Band gap: theory against experiment

YbCu2Si2 (I4/mmm): calculated: DFT-r2SCAN 0.00 eV; r²SCAN+SOC 0.00 eV; HISS 0.00 eV; DFT-HSE06 0.00 eV; r²SCAN+rVV10 0.00 eV; DFT-PBEsol 0.00 eV | expt.: 0 eV (a metal, no gap)
LaPt (Cmcm): calculated: SCAN 0.00 eV; DFT-PBEsol 0.00 eV; GAM 0.00 eV; OFR2 0.00 eV; DFT-HSE06 0.00 eV; DFT-r2SCAN 0.00 eV; DFT-PBE 0.00 eV; r²SCAN+rVV10 0.00 eV | expt.: 0 eV (a metal, no gap)
Ca2Ge7O16 (P-4b2): calculated: PBE0 5.82 eV; r²SCANh 4.89 eV; evGW0 6.33 eV; DD-RSH-CAM with spin-orbit coupling 7.09 eV; DFT-r2SCAN 3.85 eV; DFT-HSE06 5.08 eV; GW (G0W0 from r²SCAN) 5.99 eV; DD-r²SCANH with spin-orbit coupling 6.73 eV | expt.: 5.5 eV (optical gap, powder, diffuse reflectance)
ZnSc2S4 thiospinel: calculated: GW (G0W0 from r²SCAN) 2.05 eV; PBE0 2.25 eV; DFT-PBEsol 0.38 eV; B3LYP 2.01 eV; vdW-DF3-opt2 0.48 eV; DFT (LDA) 0.23 eV; DFT-HSE06 1.57 eV; HSE06 with spin-orbit coupling, on the r²SCAN structure 1.53 eV | expt.: 2.07 eV (powder, diffuse reflectance)
LuB12 (Fm-3m): calculated: DFT-PBE 0.00 eV; DFT-HSE06 0.00 eV; DFT (LDA) 0.00 eV; DFT-r2SCAN 0.00 eV; HISS 0.00 eV; mBEEF 0.00 eV; LDA+SOC 0.00 eV; DFT-PBEsol 0.00 eV | expt.: 0 eV (a metal, no gap)
Mn4Ta2O9 (P-3c1): calculated: r²SCANh 3.69 eV; DFT-r2SCAN 2.52 eV; DFT-HSE06 4.05 eV; r²SCAN+U 3.14 eV | expt.: 3.5 eV (powder, UV-vis diffuse reflectance)
La4As3 (I-43d): calculated: vdW-DF-cx 0.00 eV; r²SCAN+rVV10 0.00 eV; DFT-r2SCAN 0.00 eV; DFT-PBEsol 0.00 eV | expt.: 0 eV (anti-Th3P4 type, a metal, no gap)
Sr3Al2O6 (Pa-3): calculated: r²SCAN+rVV10 4.59 eV; DFT-HSE06 5.70 eV | expt.: 6.3 eV
I-Cu2WS4 (I-42m): calculated: rev-vdW-DF2 1.44 eV; r²SCAN+D4 1.65 eV; vdW-DF3-opt1 1.39 eV; DFT-HSE06 2.34 eV; SCAN 1.54 eV; optB88-vdW 1.46 eV; DFT-PBE 1.38 eV; r²SCAN+rVV10 1.61 eV | expt.: 2.1 eV (optical gap, roughly, at an unstated temperature, by diffuse reflectance, on a powder)
Mg3P2 (Ia-3): calculated: DFT-r2SCAN 1.97 eV; DFT-HSE06 2.24 eV; TASK 2.69 eV; RPBE 1.77 eV; DFT-PBE 1.61 eV; DFT-PBEsol 1.47 eV; an optimally tuned hybrid 2.62 eV; GW (G0W0 from r²SCAN) 2.78 eV | expt.: 1.6 eV (approximate value)
NaBa3Si23 (Pm-3n): calculated: DFT-r2SCAN 0.00 eV | expt.: 0 eV (type I clathrate, a metal, no gap)
RhPb2 (I4/mcm): calculated: DFT-PBE 0.00 eV; DFT-PBEsol 0.00 eV; DFT-HSE06 0.00 eV; HISS 0.00 eV; optB88-vdW 0.00 eV; DFT (LDA) 0.00 eV; RPBE 0.00 eV; LAK 0.00 eV | expt.: 0 eV (C16, a metal, no gap)